{"compound": "tetragonal Cu1 Ga2 P1 Se2", "space_group": "I-4m2", "method": "HSE06", "volume [Å³/atom]": 22}
{"compound": "rhombohedral C1 Li1 O3", "space_group": "R-3c", "method": "MS2", "density of states within about 0.2 eV of the Fermi level [states/eV per atom]": 0.573}
{"compound": "orthorhombic Al2 Ga1 N3", "space_group": "Imm2", "system": "at a pressure of 3 GPa", "method": "HSE06", "theoretical smallest direct gap [eV]": 4.651, "lab value": "Al2 Ga1 N3 (alloy, P63mc): band gap = 4.87 eV (film, optical transmittance and reflectance)"}
{"compound": "tetragonal Al3 Co2 Ni1", "space_group": "P4/mmm", "method": "EAM (force field)", "volume [Å³/atom]": 13}
{"compound": "tetragonal Al2 Co3 Ge1", "space_group": "P4/mmm", "method": "HSE06", "theoretical band gap [eV]": 0.0}
{"compound": "rhombohedral Hf3 Mo1 N6 W2", "space_group": "R32", "method": "r2SCAN", "remark": "doubtful: the cell and its end members may not have kept one structure", "energy of mixing from HfWN2 and HfMoN2 in the P-6m2 structure [meV/atom]": -7.263}
{"compound": "tetragonal Al3 Ge3 Ni4 Ta2", "space_group": "I4/mmm", "method": "AM05", "density of states within about 0.4 eV of the Fermi level [states/eV per atom]": 0.333}
{"compound": "cubic Au1 Cu1 Hf1 Zn1", "space_group": "F-43m", "method": "SCAN", "formation energy [eV/atom]": -0.4}
{"compound": "rhombohedral As3 In7 P2 Sb2", "space_group": "R3m", "method": "r2SCAN", "lattice constant a [Å]": 4.369, "lattice constant c [Å]": 75.08, "density [g/cm³]": 5.355, "mean distance to the nearest neighbour [Å]": 2.636, "shortest distance from P to its first shell of neighbours [Å]": 2.566, "longest distance from P to its first shell of neighbours [Å]": 2.634}
{"compound": "Pb2SiC", "space_group": "P3m1", "method": "PET-MAD-S 1.6 (machine-learned potential)", "volume [Å³/atom]": 21}
{"compound": "trigonal barium disilicide", "system": "(11-20) in-plane biaxial strain of -2.25%, no out-of-plane cell relaxation", "method": "r2SCAN+SOC", "density of states within about 0.2 eV of the Fermi level [states/eV per atom]": 0.316, "mean Fermi velocity [10⁵ m/s]": 5.776, "energy relative to the unstrained cell [meV/atom]": 10.79, "mean in-plane stress, positive in tension [GPa]": -3.162}
{"compound": "tetragonal Hf1 N2 O1 Ti1", "space_group": "I4mm", "method": "r2SCAN", "volume [Å³/atom]": 16}
{"compound": "tetragonal Ga2 La1 Sc2", "space_group": "I4/mmm", "method": "PBEsol", "formation energy [eV/atom]": -0.5}
{"compound": "orthorhombic Co3 Cr2 Fe1 Ta6", "space_group": "Immm", "method": "r2SCAN", "volume [Å³/atom]": 14}
{"compound": "trigonal Hf2 S2 Se4 Sn1", "space_group": "P3m1", "system": "[11-20] axis strained by +2%, remaining dimensions unchanged", "method": "r2SCAN+D3(BJ)", "lowest optical phonon at the zone centre (negative if imaginary) [cm⁻¹]": 16.53}
{"compound": "tetragonal Mg1 N4 W1 Zn2", "space_group": "I-42m", "method": "PBEsol", "volume [Å³/atom]": 12}
{"compound": "tetragonal N2 Nb1 Zr1", "space_group": "P4/mmm", "system": "sheared by +1.12% between the [110] and [001] axes", "method": "r2SCAN", "lowest optical phonon at the zone centre (negative if imaginary) [cm⁻¹]": 131.9}
{"compound": "tetragonal Ag1 La2 Sr1", "space_group": "P4mm", "method": "PET-OMat-S (machine-learned potential)", "lowest optical phonon at the zone centre (negative if imaginary) [cm⁻¹]": 54.88}
{"compound": "hexagonal Cd2 Mg1 S3", "space_group": "P63mc", "method": "PBEsol", "lowest optical phonon at the zone centre (negative if imaginary) [cm⁻¹]": 26.68}
{"compound": "MgGa2HfO6", "space_group": "R3", "method": "MN15", "volume [Å³/atom]": 10}
{"compound": "Sc3InO6", "space_group": "R-3", "method": "PBEsol", "lowest optical phonon at the zone centre (negative if imaginary) [cm⁻¹]": 109.2, "mean electronic relative permittivity": 4.588, "long-wavelength refractive index (mean over directions)": 2.142, "birefringence (extraordinary less ordinary index)": -0.005}
{"compound": "cubic triiron aluminide (Fe3Al)", "space_group": "Fm-3m", "method": "revTPSS", "volume [Å³/atom]": 11}
{"compound": "orthorhombic ordered CsFe2Se1.5S0.5", "space_group": "Amm2", "method": "optB86b-vdW", "theoretical band gap [eV]": 0.0}
{"compound": "tetragonal Al4 Cu1 Ir2 Pt1", "space_group": "P4mm", "method": "PBEsol", "theoretical band gap [eV]": 0.0}